Within PBEsol, YVSi<sub>2</sub>S<sub>2</sub> [P4mm] is found to have a lattice constant a of 3.495 Å, a lattice constant c of 7.958 Å, a density of 4.444 g/cm³, a mean distance to the nearest neighbour of 2.548 Å and a mean distance from Y to its 9 nearest neighbours of 2.838 Å. Within PBE, a (110) slab of zinc-blende Si<sub>0.5</sub>Ge<sub>0.5</sub> (9.8 Å film, hydrogen-capped) is found to have an ionization potential of 4.5 eV. Within revPBE, a (010) slab of IrPtGeSi [P2<sub>1</sub>/m] (7.2 Å film) is found to have a density of states within about 0.2 eV of the Fermi level of 0.455 states/eV per atom. Within PBE, a (10-10) slab of indium gallium sulfide (InGaS<sub>3</sub>) [R32] (7.4 Å film) is found to have a surface energy of 0.0 J/m². A (001) slab of rock-salt YSb [Fm-3m] (9.2 Å film) was studied in PBE (remark: doubtful: it includes the strain energy of another functional's geometry), where its surface energy equals 0.6 J/m². zinc-blende CuBr was studied in r²SCAN+D4, where its longitudinal speed of sound in a polycrystal equals 3.531 km/s, its transverse speed of sound in a polycrystal equals 1.431 km/s and its elastic Debye temperature equals 171.4 K. In experiments on CuBr (F-43m), the longitudinal speed of sound is 3.33 km/s (single crystal, low temperature, resonant Brillouin scattering) and the Debye temperature is 207 K (300 K). Within PBEsol, the (11-20) surface of layered hexagonal AlN [P63/mmc] (6.6 Å film) is found to have a surface energy of 2.1 J/m². Cs2CdHgCl6 [Fm-3m] was studied in PBEsol, where its volume equals 29 Å³ per atom. Within PBE, the (11-20) surface of RuIr [P-6m2] (6.8 Å film) (remark: doubtful: it includes the strain energy of another functional's geometry) is found to have a surface energy of 3.3 J/m². epsilon-InSe [P-6m2] was studied in PBE+D3(BJ), where its lattice constant a equals 4.038 Å, its lattice constant c equals 16.61 Å, its density equals 5.487 g/cm³, its mean distance to the nearest neighbour equals 2.662 Å and its mean spacing of the layers equals 8.307 Å. In experiments on InSe (P-6m2), a = 4.005, c = 16.64 Å (X-ray diffraction). In experiments on InSe (phase not stated), the density is 5.55 g/cm³. A (100) slab of intermetallic Ni<sub>3</sub>Sn [Pmmn] (4.2 Å film) was studied in r²SCAN (remark: doubtful: it includes the strain energy of another functional's geometry), where its surface energy equals 1.5 J/m². Within PBE+D3, a (100) slab of ordered ZnSe<sub>0.2</sub>Te<sub>0.8</sub> [Imm2] (4.2 Å film) (remark: doubtful: it includes the strain energy of another functional's geometry) is found to have a surface energy of 0.4 J/m². Within rev-vdW-DF2, Mo<sub>i</sub><sup>0</sup> in TiMoS<sub>2</sub>Se<sub>2</sub> [P3m1] (24-atom cell, from the pure elements) (remark: doubtful: it includes the strain energy of another functional's geometry) is found to have a formation energy of -1.1 eV. A sheet of ZnI2 [P42/nmc] (1 layer) was studied in r²SCAN+D3(BJ), where its cleavage energy equals 0.2 J/m². A (100) slab of zinc tin oxide (ZnSnO<sub>3</sub>) [C2/m] (19.0 Å film) was studied in HSE06@PBE, where its electron affinity equals 5.4 eV. A (010) slab of intermetallic AgCu<sub>2</sub>Sn [P2<sub>1</sub>/m] (9.0 Å film) was studied in PBEsol, where its work function equals 4.6 eV. Al5InP4As2 [Cm] was studied in PBE+D3(BJ)+SOC (remark: doubtful: it includes the strain energy of another functional's geometry), where its formation energy equals -0.4 eV per atom. Within PBE, N<sub>O</sub> (site 5 of 6) in magnesium zinc oxide (MgZn<sub>5</sub>O<sub>6</sub>) [Cm] (8.33% N) (remark: doubtful: the moment doesn't fit the electron count, so bands are partly filled on this k-mesh) is found to have a net spin moment of the cell of 0.892 μB and a largest spin moment on one atom of 0.287 μB. Within PBE, a (100) slab of ruthenium nickel silicide (RuNiSi<sub>4</sub>) [C2/m] (6.3 Å film) is found to have a surface energy of 1.2 J/m². Within PBE, a (11-20) slab of O3-type NaFeO<sub>2</sub> (9.2 Å film) (remark: not the ground state) is found to have a largest spin moment on one atom of 3.741 μB. The (010) surface of Cd2SiO4 [Pbam] (14.6 Å film) was studied in r²SCAN, where its electron affinity equals 4.2 eV. Within SCAN, alpha-W is found to have a density of states within about 0.2 eV of the Fermi level of 0.403 states/eV per atom and a mean Fermi velocity of 9.014 10⁵ m/s. Ga<sub>6</sub>As<sub>5</sub>Sb [R3] was studied in HSE06@PBE, where its theoretical widest gap near the Fermi level equals 0.843 eV and its theoretical gap between filled and empty levels equals 0.843 eV. Within PBEsol, magnesium zinc aluminum oxide (MgZnAl<sub>4</sub>O<sub>8</sub>) [F-43m] is found to have a theoretical widest gap near the Fermi level of 4.419 eV and a theoretical gap between filled and empty levels of 4.419 eV.